Computed values

crystal, space group, case, measured, functional, remark, result
ordered W0.5Mo0.5Al5, "P312, No. 149", at 8 GPa, -, MS2, -, electronic density of states near the Fermi level (within about 0.4 eV) 0.165 states/eV per atom
C2WZr, "Pmm2, No. 25", -3% uniaxial strain along [001], -, MACE-MPA-0 (machine-learned potential), -, "E_strain 12.97 meV atom⁻¹; uniaxial stress (+ tensile, − compressive) -12.01 GPa"
zircon (O4SiZr), -, +0.75% biaxial strain in the (001) plane, -, HSE06@PBE, -, computed direct band gap 7.115 eV
xenotime YPO4, I41/amd, -, -, SCAN, doubtful: it includes the strain energy of another functional's geometry, formation energy from the elements -3.40 eV atom⁻¹
MnPS3, "C2/m, No. 12", -0.8% biaxial strain in the (001) plane, -, rev-vdW-DF2, -, longest P bond length in the first coordination shell 2.214 Å; perpendicular strain ε⊥ along the (001) normal 0.325 %
ReSe4W, "P2_1/m, No. 11", at 2 GPa, -, optB88-vdW, -, electronic density of states near the Fermi level (within about 0.4 eV) 0.330 states/eV per atom
WP2, I4/mmm, on the lattice of WAs2, -, DFT-LDA, -, electronic density of states near the Fermi level (within about 0.2 eV) 0.668 states/eV per atom; average Fermi velocity 5.357 10⁵ m/s
WTiSe2Te2, P3m1, -, -, optB88-vdW, -, formation energy from the elements -0.52 eV atom⁻¹
CoAg, P4/mmm, -, -, WC, -, total magnetic moment per atom 0.88 μB per atom
Au2In, "I4/mmm, No. 139", -, -, DFT (PBEsol), -, cell volume per atom 18.7 Å³/atom
InTe, "C2/m, No. 12", -1.5% biaxial strain in the (001) plane, "unstrained InTe (tetragonal TlSe-type, I4/mcm): band gap = 0.4 eV (77 K, scanning tunnelling spectroscopy)", PBEsol+D3(BJ), doubtful: the gap is so narrow that the bands may be crossed or inverted, computed band gap 0.06 eV
MgSn3, "P6_3/mmc, No. 194", -, -, DFT (PBE), -, N(EF) 0.582 states/eV per atom
ordered Ba0.5Sr0.5TiO3, "P4mm, No. 99", +3% biaxial strain in the (001) plane, "Ba0.5Sr0.5TiO3 (alloy, Pm-3m): smallest direct gap = 3.96 eV (film, optical transmittance)", DFT (PBEsol), -, computed direct band gap 1.954 eV
In5BN6, Pmm2, -, -, GFN1-xTB (tight binding), without LO-TO splitting, top zone-centre optical mode 866 cm⁻¹
B7InN8, "Cmm2, No. 35", -, -, rev-vdW-DF2, -, a 5.327 Å; b-axis length 12.81 Å; cell parameter along the c axis 4.582 Å; volumetric mass density 3.213 g/cm3; mean distance to the closest neighbouring atom 1.495 Å
ordered In0.5Al0.5N, "P3m1, No. 156", +1.5% uniaxial strain along [0001], -, PET-MAD-S 1.6 (machine-learned potential), -, cell volume per atom 13.0 Å³/atom
Al2InN6Sc3, "P1, No. 1", P1 order, -, PBE0, doubtful: it includes the strain energy of another functional's geometry, configurational energy (Cm ordering taken as zero) -3.793 meV atom⁻¹
ordered Ge1.5Sn1.5N4, "R3, No. 146", -, -, PBE0@PBE, -, computed direct band gap 2.080 eV
SSeW, "P-6m2, No. 187", +4.5% biaxial strain in the (0001) plane, -, PET-OMat-S+D3(BJ) (machine-learned potential), -, cell volume per atom 20.1 Å³/atom
Nb2TiC3, P-3m1, -, -, PET-MAD-S 1.6 (machine-learned potential), without LO-TO splitting, top zone-centre optical mode 585 cm⁻¹
Br4CuGa, -, "nanosheet, +2% biaxial strain in its plane", -, HSE06 hybrid DFT, -, valence band maximum below the vacuum level 6.24 eV
PtTe2, -, sheet, -, PBE0@PBE, -, computed band gap 1.63 eV
FeMgO3, "R-3, No. 148", -, -, DFT (PBEsol), -, cell volume per atom 9.5 Å³/atom
CrBi2SnO6, R3, -, -, SevenNet-0 (machine-learned potential), -, c11 138.2 GPa; c12 110.5 GPa; c13 39.15 GPa; c33 72.78 GPa; c44 6.85 GPa
N3Ti2Zr, "P-3m1, No. 164", at 2.5 GPa, -, DFT (PBEsol), -, min. optical phonon freq. at Γ (imag. as negative) 174.9 cm⁻¹
SrMnSn2, I4/mmm, -, -, DFT-LDA, not the ground state; doubtful, cell volume per atom 25.2 Å³/atom
ordered Hf0.25Zr0.5Ti0.25Si, "Pm, No. 6", +3% biaxial strain in the (001) plane, -, DFT (PBE), -, a 5.395 Å; b-axis length 3.874 Å; cell parameter along the c axis 6.719 Å; volumetric mass density 6.162 g/cm3; mean distance to the closest neighbouring atom 2.616 Å; minimum first-shell coordination distance d_min of Ti 2.655 Å
HgO10V4, "C2/m, No. 12", -, -, r2SCAN meta-GGA, -, total magnetic moment per atom 0.07 μB per atom
BeCo3O4, I-42m, -, -, WC, not the ground state, cell volume per atom 9.7 Å³/atom
anti-rutile NTi2, -, -0.8% biaxial strain in the (001) plane, unstrained NTi2 (P42/mnm): volume = 12.37 Å³/atom (diffraction), DFT (PBE), -, cell volume per atom 12.3 Å³/atom
NaSSeV, "P-6m2, No. 187", -, -, DFT-LDA, doubtful: the gap is so narrow that the bands may be inverted, conduction-band effective mass 0.84 m_0
ordered In0.75Ga0.25Te, "I422, No. 97", -2.4% uniaxial strain along [001], -, MACE-MPA-0 (machine-learned potential), -, "E_strain 2.778 meV atom⁻¹; uniaxial stress (+ tensile, − compressive) -1.144 GPa"